## Cu8Sn (#139)
DFT-r2SCAN results
length of lattice vector a: 7.799 angstrom
c-axis lattice parameter: 3.724 angstrom
mass density: 9.194 g/cm³
average distance from each atom to its closest neighbor: 2.509 angstrom
closest atom–atom distance: 2.478 angstrom

## YbAuIn2 (#63), (001) slab, 7.5 Å thick layer
DFT-PBEsol results
vacuum work function: 3.95 eV

## MgZn6O7 (#119), Fe on the Zn site (site 3 of 3), 8.33% Fe doping
DFT-r2SCAN results
remark: doubtful: the moment doesn't fit the electron count, so bands are partly filled on this k-mesh
total spin moment per cell: 4.171 μ_B
largest local spin magnetic moment μ_spin: 3.483 μ_B

## Cs2PbBr4 (#12), (100) slab, 12.5 Å thick layer
DFT-r2SCAN results
CBM depth below vacuum: 2.14 eV

## Ir5Al6 (Immm), (001) surface, 6.3 Å film
r2SCAN+rVV10 results
electronic density of states near the Fermi level (within about 0.2 eV): 0.342 states/eV per atom

## silver tetraiodozincate (Ag2ZnI4) (#31)
GW (G0W0 from r2SCAN) results
theoretical largest Eg near the Fermi energy: 3.618 eV
theoretical energy gap between occupied and unoccupied states: 3.618 eV

## EuCa2SnPb3 (C2/c)
DFT-r2SCAN results
magnetic moment per atom: 1.00 Bohr magnetons per atom

## uranium nitride chloride (UNCl) (#129)
DFT-PBEsol results
length of lattice vector a: 3.811 angstrom
c-axis lattice parameter: 6.970 angstrom
mass density: 9.431 g/cm³
average distance from each atom to its closest neighbor: 2.504 angstrom
mean bond length at the Cl site for 13-fold coordination: 3.173 angstrom
observed: a = 3.979, c = 6.811 Å (diffraction)